Computed values

formula  symmetry  system  method  compression modulus [GPa]  measured
beta-Ag2Te  P21/c  -  PBEsol  71  bulk modulus = 66.48 GPa (monoclinic beta-Ag2Te, powder, 300 K, high-pressure XRD)
bcc In  -  -  PBE  31  In (tetragonal, I4/mmm): bulk modulus = 41.1 GPa (298 K)
Al2 O6 Sc1 Y1  P-3m1  -  PBE  182  -
Mg1 Pd1  R-3m  -  PET-MAD-S 1.6 (machine-learned potential)  86  -
half-Heusler TaFeSb  F-43m  -  MACE-MPA-0 (machine-learned potential)  226  -
CsCl-type CsAu  -  -  PET-OMat-S (machine-learned potential)  10  -
B2 N1 P1  P-6m2  -  LDA  99  -
Sr2SbCl  P3m1  -  PET-OMat-S (machine-learned potential)  23  -
B2 CoAl  Pm-3m  -  PBEsol  195  bulk modulus = 162 GPa (CsCl type)
Br3 Cs2 I3 Pb2  Pmmm  -  SevenNet-0 (machine-learned potential)  19  -
Se1 Te4 Zn5  R3m  -  Stillinger-Weber (force field)  61  -
Cr1 N6 Nb4 Ta1  P3m1  -  MACE-MPA-0 (machine-learned potential)  321  -
TlAlPAs  P3m1  -  PET-MAD-S 1.6+D3(BJ) (machine-learned potential)  65  -
Bi8 In1 Li1 Te14  P2/m  -  PET-OMat-S+D3(BJ) (machine-learned potential)  42  -
TlCl  Fm-3m  -  PBE  18  TlCl (Pm-3m): bulk modulus = 23.5 GPa
face-centered cubic Au  -  -  rSCAN  156  bulk modulus = 166 GPa (298 K)
As2 Ga4 P1 Sb1  Pmm2  -  PET-OMAD-S (machine-learned potential)  62  -
wurtzite AlN  P63mc  -  PBE  189  bulk modulus = 209.5 GPa (wurtzite, derived from measured elastic constants)
Sn8Ge7C  F-43m  -  PET-OMat-S (machine-learned potential)  49  -
Ge1 O8 Si2 Sn1  Cmm2  -  PBEsol  246  -
AlGaBi2  P4/mmm  -  PET-OMAD-S (machine-learned potential)  49  -
ZrSi5C5Sn  Cm  -  MACE-MPA-0 (machine-learned potential)  144  -
Mg2Ni  I4/mcm  -  LDA  72  -
bcc Fe  Im-3m  -  LDA  260  bulk modulus = 173 GPa (single crystal, from single-crystal elastic constants)
Al1 As2 Ga1  P3m1  -  LDA  74  -
In8 S1 Se7  P3m1  -  MACE-MPA-0+D3(BJ) (machine-learned potential)  28  -
Li1 S4 Sb1 Zn1  I-4  at 0.5 gigapascals  MACE-MPA-0+D3(BJ) (machine-learned potential)  37  -
HfTiSiGeO8  I-4m2  -  SevenNet-0 (machine-learned potential)  207  -
Ge8S3Se2Te3  C2/m  -  SevenNet-l3i5 (machine-learned potential)  36  -
B1 Sc3 Sn1  Pm-3m  -  PBEsol  89  -
GeSSe  P3m1  -  MACE-MPA-0+D3(BJ) (machine-learned potential)  44  -
B2 Co1 Mo1 W1  Cmmm  -  SevenNet-l3i5 (machine-learned potential)  338  -